Calculated properties

GeBi2Te4 [R-3m], under uniaxial strain of -0.5% in the [0001] direction / r2SCAN+rVV10 / mean atomic volume 32.4 Å3/atom [measured: unstrained GeBi2Te4 (R-3m): volume 29.61 Å³/atom (diffraction)]
TiRh2Zn [P4/mmm] / HSEsol / mean atomic volume 13.5 Å3/atom
Ag2CdSnS4 [I-42m] / hybrid DFT (HSE06) / mean atomic volume 24.8 Å3/atom
SrPtGe3 [Fmm2] / optB86b-vdW / mean atomic volume 21.0 Å3/atom